First-principles data

crystal, symmetry, case, functional, remark, result, observed
In2Al3GaN6, Cm, -, PET-OMat-S+D3(BJ) (machine-learned potential), -, "polycrystalline shear modulus in the Voigt-Reuss-Hill approximation 89.42 GPa; Hill-averaged Young's modulus 227.6 GPa; highest Γ-point phonon frequency of the simulation cell 736.2 cm^-1; energy of mixing ΔE_mix (reference states: InGa2N3 and InAl2N3, both in space group Cm) -0.208 meV per atom; Poisson's ratio from the Hill-averaged bulk and shear moduli 0.272; empirically predicted hardness HV 13.50 GPa", -
Ni2Pd, P-3m1, -, PBEsol, -, unit cell dimension a 2.598 Å; lattice parameter c 6.158 Å, -
Ge2MgO6Zn, R3, -, PBE, -, C13 76.13 GPa; C33 255.7 GPa; C44 49.28 GPa, -
A15 GeV3, Pm-3n, "Al at the Ge position (Al_Ge), 1 in 8", PBEsol, -, unit cell dimension a 4.712 Å; ⟨d⟩ from the doped site to its 12 NNs 2.651 Å; ΔV_atom/V_atom 0.383 %, -
cubic BaTiO3, Pm-3m, "neutral Ba vacancy, 40-atom cell", LDA, doubtful, net spin magnetic moment per cell 0.420 Bohr magnetons; maximum spin magnetic moment on a single atom 0.018 Bohr magnetons, -
FeB-type zirconium monosilicide, -, "Nb at the Zr position (NbZr), under -0.75% of biaxial strain in the (010) plane, 12.5% Nb", PBE, -, electronic density of states near the Fermi level (within about 0.4 eV) 0.348 states/eV per atom, -
LiNRu, P63mc, under +1.6% of biaxial strain in the (0001) plane (on the ordered crystal's own axes), PBEsol, -, unit cell dimension a 3.212 Å; lattice parameter c 8.440 Å, -
Al2Zn, P-3m1, -, LDA, -, electronic density of states near the Fermi level (within about 0.4 eV) 0.378 states/eV per atom, -
Bi3SbTe6, Cm, "2D slab, 2 layers", r²SCAN+D3(BJ), -, computed energy gap 0.69 eV, -
CsCl-type FeTi (110), -, 12.4 Å film, PBEsol, doubtful, surface energy σ 2.87 J/m2, -
BaLaO6PPb, F-43m, -, revPBE, -, mean atomic volume 14.3 Å³/atom, -
sodium iodide (NaI), I4/mmm, "Hg at the Na position (HgNa), under -1.2% of biaxial strain in the (001) plane, 1 in 16", WC, -, computed maximum gap around the Fermi energy 1.774 eV; computed HOMO-LUMO gap 0.000 eV, undoped NaI (Fm-3m): band gap = 5.9 eV
Ta2NbC3, P-3m1, "neutral C vacancy (next to 6 Ta), 24-atom cell", PBE, -, electronic density of states near the Fermi level (within about 0.4 eV) 0.356 states/eV per atom, -
lithium hydrosulfide (LiHS), Pmc21, -, r2SCAN, -, unit cell dimension a 6.087 Å; b 3.919 Å; lattice parameter c 7.839 Å, "a = 6.149, b = 3.938, c = 7.834 Å (diffraction, on the paper's own axes)"
AgCoSb2Y2, R3m, -, PBE, doubtful: it includes the strain energy of another functional's geometry, formation energy per atom -0.64 eV/atom, -
GeNiPdSi (100), Pmn21, 10.3 Å film, PBEsol, -, computed energy gap 0.00 eV, -
wurtzite zinc sulfide (10-10), -, 6.6 Å film, HSE06@PBE, -, computed minimum direct energy gap 3.548 eV, "bulk ZnS (2H, P63mc): band gap = 3.91 eV (2 K, gap at Gamma)"
hcp zirconium (0001), -, 7.7 Å film, ADP (force field), -, surface energy σ 0.89 J/m2, "Zr (α (hcp), P63/mmc): mean surface energy = 1.9 J/m²"
FeB-type TiSi, Pnma, "(100) surface, 12.8 Å film", LDA, -, mean nearest-neighbour distance 2.433 Å; film thickness (nucleus to nucleus) 11.22 Å; minimum atomic pair distance r_min 2.352 Å, -
Cr2SbBr2I, Pmm2, "sheet, 2 layers", r2SCAN, -, spin polarization near EF 85.33 %; maximum spin magnetic moment on a single atom 3.693 Bohr magnetons, -
rock-salt MnO, Fm-3m, "(001) surface, 11.1 Å film", LDA, not the ground state, electronic density of states near the Fermi level (within about 0.2 eV) 0.308 states/eV per atom; spin polarization near EF 40.34 %; maximum spin magnetic moment on a single atom 4.772 Bohr magnetons, -
CdO2Zn, Cm, "neutral Zn monovacancy (VZn), under +3% of biaxial strain in the (10-10) plane (on the ordered crystal's own axes), 36-atom cell", LDA, "doubtful: the moment doesn't fit the electron count, so bands are partly filled on this k-mesh", net spin magnetic moment per cell 1.811 Bohr magnetons; maximum spin magnetic moment on a single atom 0.281 Bohr magnetons, -
BaBi2Cl8, C2/m, -, PBEsol, -, mean atomic volume 25.3 Å³/atom, -
CSi2, P-3m1, "Sn at the C position (SnC), 1 in 8", PBE, -, electronic density of states near the Fermi level (within about 0.4 eV) 0.186 states/eV per atom, -
Ge4S2SeTe, -, "neutral Ge-on-Se antisite in a sheet, 32-atom cell, from the pure elements", r²SCAN+rVV10, doubtful: it includes the strain energy of another functional's geometry, formation enthalpy 1.99 eV, -
KO24P6RbSn8, R3, -, HSE06, doubtful: it includes the strain energy of another functional's geometry, "energy of mixing ΔE_mix (reference states: KSn4P3O12 and RbSn4P3O12, both in space group R3c) 0.754 meV per atom", -
RhPtCu6, P-6m2, -, PBE, -, electronic density of states near the Fermi level (within about 0.4 eV) 0.599 states/eV per atom, -
GaIn3Se4, Pm, -, revPBE+D3(BJ), -, electron effective mass m* 0.08 m_e, -
GeSi2N4, P21/m, "neutral Ge interstitial, 28-atom cell", PBE0@PBE, -, computed maximum gap around the Fermi energy 3.422 eV; computed HOMO-LUMO gap 3.422 eV, -
naquite (iron monosilicide), -, "(001) surface, 11.1 Å film", r2SCAN, -, net spin moment 0.64 μB per atom, -
Ga2InP3 (110), Cmc21, 7.7 Å film, r2SCAN, -, mean nearest-neighbour distance 2.357 Å; film thickness (nucleus to nucleus) 7.364 Å; minimum atomic pair distance r_min 2.291 Å, -
C5Ge3Si4Sn4, Pm, "P at the C position (PC) (next to 3 Si), 20% P", r2SCAN, -, electronic density of states near the Fermi level (within about 0.4 eV) 0.214 states/eV per atom, -